DFT-PBEsol run on ZrO2 in Pca21, +1% biaxial strain in the (100) plane finished: direction-averaged hole mass m_h (harmonic mean) = 1.856 m₀, energy relative to the unstrained structure = 2.652 meV atom⁻¹, average in-plane stress (tensile positive) = 4.096 GPa
rev-vdW-DF2 run on ordered Mg0.5Zn0.5Cl2 in P-4m2, no. 115, -2% [110] uniaxial strain (remark: doubtful) finished: direction-averaged hole mass m_h (harmonic mean) = 1.771 m₀
DFT-PBE run on In1 Na1 S2 in I-42d, no. 122 finished: direction-averaged hole mass m_h (harmonic mean) = 0.674 m₀
revPBE+D3(BJ) run on ordered Mg0.75Zn0.25O in R-3m, no. 166 finished: computed band gap E_g = 3.24 eV
r²SCAN+rVV10 run on tetragonal lithium indium oxide, -3% (001) biaxial strain finished: direction-averaged hole mass m_h (harmonic mean) = 0.858 m₀, energy relative to the unstrained structure = 17.07 meV atom⁻¹, average in-plane stress (tensile positive) = -8.268 GPa
rSCAN run on hcp Fe in P63/mmc, +3% uniaxial strain along [11-20], other dimensions held (remark: doubtful) finished: density of states within about 0.2 eV of the Fermi energy = 1.251 states/eV per atom, ⟨v_F⟩ = 3.572 10⁵ m/s
HSE06@PBE run on ZnGeCl6 in R-3, on the lattice of ZnSnCl6 finished: computed lowest direct band-gap energy E_dir = 2.272 eV
DFT-PBEsol run on Ag1 Ga1 O4 Zn2 in P2/m, no. 10, pressure: 2 GPa finished: d_max from O to its first coordination shell = 2.253 angstrom, relative volume change = -1.295 %
DFT-PBE run on In1 Sb1 Se1 Te2, 2D sheet, biaxially strained in plane by +1% finished: energy relative to the unstrained structure = 1.094 meV atom⁻¹, mean in-plane stress (σ_xx + σ_yy)/2 (negative in compression) = 0.742 N/m
DFT-PBEsol run on ordered K0.5Rb0.5AuO2 in Amm2, no. 38, -2% (001) biaxial strain finished: computed lowest direct band-gap energy E_dir = 1.928 eV
PBE+D3(BJ) run on ordered AlSe0.5S0.5 in P-6m2, no. 187 (remark: without LO-TO splitting) finished: ω_max(Γ) = 483 1/cm
DFT-PBEsol run on löllingite-type ruthenium diarsenide finished: theoretical density = 8.380 g/cc, average nearest-neighbor distance ⟨d_NN⟩ = 2.434 angstrom, a = 5.431 angstrom, cell parameter along the b axis = 6.171 angstrom, c-axis lattice parameter = 2.967 angstrom, mean distance d_avg of the 6 nearest atoms from the As site = 2.634 angstrom; vs lab value: density 8.364 g/cm³ (loellingite, 298 K), a = 5.41, b = 6.17 Å (on the paper's own axes)
LAK run on Al1 Pt1 in P2_13, no. 198, cell parameters taken from MgPt (remark: doubtful) finished: density of states within about 0.2 eV of the Fermi energy = 0.197 states/eV per atom
DFT-PBE run on Ca1 Co1 O2 in P4/mmm, no. 123 finished: density of states within about 0.2 eV of the Fermi energy = 0.747 states/eV per atom, ⟨v_F⟩ = 2.682 10⁵ m/s, spin polarisation near the Fermi level = -72.35 %, largest local spin magnetic moment μ_spin = 1.459 Bohr magnetons
DFT-HSE06 run on ordered Si0.5Ge0.5 in Cm, no. 8, biaxially strained by +1.6% in the (010) plane, cell otherwise fixed finished: computed lowest direct band-gap energy E_dir = 1.591 eV
DFT-r2SCAN run on ordered Sn0.0625Ge0.0625Si0.875 in P-42m, no. 111, +1.5% [001] uniaxial strain finished: average transverse strain = -0.402 %
r²SCAN+D3(BJ) run on In1 N3 Sc1 Y1 in P3m1, no. 156 finished: B_0 = 191 GPa
HSE06@PBE run on silica (SiO2) in C222_1, no. 20, -2% (001) biaxial strain finished: computed lowest direct band-gap energy E_dir = 7.617 eV; vs lab value: unstrained SiO2 (P42/mnm): optical gap 8.75 eV (single crystal, 290 K, optical absorption threshold)
MS2 run on Cl2 O1 Ru1, 2D sheet, biaxially strained in plane by +2% finished: E_vac − E_F = 6.20 eV
DFT (LDA) run on H2PbCr2As2O10 in C2/m finished: computed band gap E_g = 0.41 eV
DFT (LDA) run on B1 Sb2 Sc1 in P3m1, no. 156 finished: atomic volume = 22.0 Å³/atom
rigid-ion Morse (force field) run on Al1 O4 Sc1 Zn1 in R3m, no. 160, +0.75% (0001) biaxial strain finished: energy relative to the unstrained structure = 1.097 meV atom⁻¹, average in-plane stress (tensile positive) = 2.172 GPa
r²SCAN+rVV10 run on ordered KTa0.5Nb0.5O3 in R3m, no. 160, pressure: 4 GPa (remark: doubtful) finished: direction-averaged hole mass m_h (harmonic mean) = 1.459 m₀
B3LYP run on Mo2 O12 Te1 W1 in P4, no. 75, biaxially strained by -2.25% in the (100) plane, cell otherwise fixed finished: computed band gap E_g = 2.33 eV
DFT (LDA) run on B11 ZrAg in P4/nmm, -1% biaxial strain in the (100) plane finished: density of states within about 0.2 eV of the Fermi energy = 0.557 states/eV per atom, ⟨v_F⟩ = 4.987 10⁵ m/s, energy relative to the unstrained structure = 1.752 meV atom⁻¹, average in-plane stress (tensile positive) = -1.488 GPa
DFT-PBEsol run on Ca1 Cu1 O2 in Cmcm, no. 63, cell parameters taken from SrCuO2 finished: density of states within about 0.2 eV of the Fermi energy = 0.181 states/eV per atom
LAK run on As1 Ga1 Nb2 S4 in P-3m1, no. 164 (remark: doubtful) finished: density of states within about 0.2 eV of the Fermi energy = 0.362 states/eV per atom
revPBE run on Bi1 Sb1 Se3, 2D sheet, biaxially strained in plane by +1.2% (remark: doubtful: it includes the strain energy of another functional's geometry) finished: energy relative to the unstrained structure = -7.215 meV atom⁻¹
r²SCAN+D3(BJ) run on B2 N1 P1 in P3m1, no. 156 (remark: doubtful) finished: enthalpy of formation = 0.02 eV atom⁻¹
MACE-MPA-0+D3(BJ) (machine-learned potential) run on AlOCl in Pmmn, +1% uniaxial strain along [100] finished: atomic volume = 15.6 Å³/atom; vs lab value: unstrained AlOCl (Pmmn): volume 16.71 Å³/atom (diffraction)
DFT-PBEsol run on Fe2 Mn1 Ni12 Pt1 in R-3m, no. 166 finished: density of states within about 0.4 eV of the Fermi energy = 1.070 states/eV per atom, spin polarisation near the Fermi level = -40.92 %, largest local spin magnetic moment μ_spin = 2.947 Bohr magnetons
AM05 run on ordered Cd0.25Mg0.5Zn0.25O in Amm2, no. 38, -1.2% (001) biaxial strain finished: computed band gap E_g = 1.55 eV